DFT results

[mBJ] Ba2O6TiZr (Fm-3m): theoretical Eg = 3.26 eV; vs experiment: Ba2O6TiZr (alloy, Pm-3m): band gap = 3.3 eV (diffuse reflectance)
[BLYP] MgCu2SnTe4 (I-4), -1% uniaxial strain along [001]: theoretical Eg = 0.00 eV
[HSE06@PBE] indium monotelluride, free-standing 2D crystal: theoretical Eg = 1.90 eV
[PBE] WMoSe3Te (P3m1): theoretical Eg = 0.32 eV
[PBE0] BrIKRb (P4/mmm), +1.2% biaxial strain in the (001) plane: theoretical Eg = 5.67 eV
[GW (G0W0@PBE)] MgO2Zn (R-3m), +2.4% biaxial strain in the (0001) plane: theoretical Eg = 4.26 eV; vs experiment: Mg0.5Zn0.5O (alloy): band gap = 4.5 eV (film, metastable solid solution)
[LDA] HgS2Zn (P-6m2): theoretical Eg = 0.00 eV
[HSE06] InGaPAs (R3m), -0.5% biaxial strain in the (0001) plane: theoretical Eg = 0.74 eV
[PBE0@PBE] AlGa2N3 (P3m1), +6.75% shear strain between [1-100] and [0001]: theoretical Eg = 3.90 eV; vs experiment: AlGa2N3 (alloy, P63mc): band gap = 4.09 eV (film, photoluminescence peak)
[PBE] lutetium niobate (Cmmm): theoretical Eg = 2.24 eV
[PBEsol] AlAsGaP (Pmm2), at 4.5 GPa: theoretical Eg = 1.00 eV
[LAK] NaVP2S7 (C2): theoretical Eg = 0.97 eV
[GW (G0W0@PBE)] CaGaGeH (P3m1): theoretical Eg = 0.84 eV
[HSE06+D3(BJ)-ATM] BaSrTiSnO6 (F-43m), -3% biaxial strain in the (001) plane: theoretical Eg = 5.11 eV
[PBE0@PBE] BiSbTe3, free-standing 2D crystal, +0.8% biaxial strain in its plane: theoretical Eg = 1.68 eV
[rSCAN] silica (P6322), +2.4% biaxial strain in the (0001) plane, other dimensions held: theoretical Eg = 5.92 eV; vs experiment: unstrained SiO2 (amorphous, fused silica): band gap = 9.0 eV (298 K)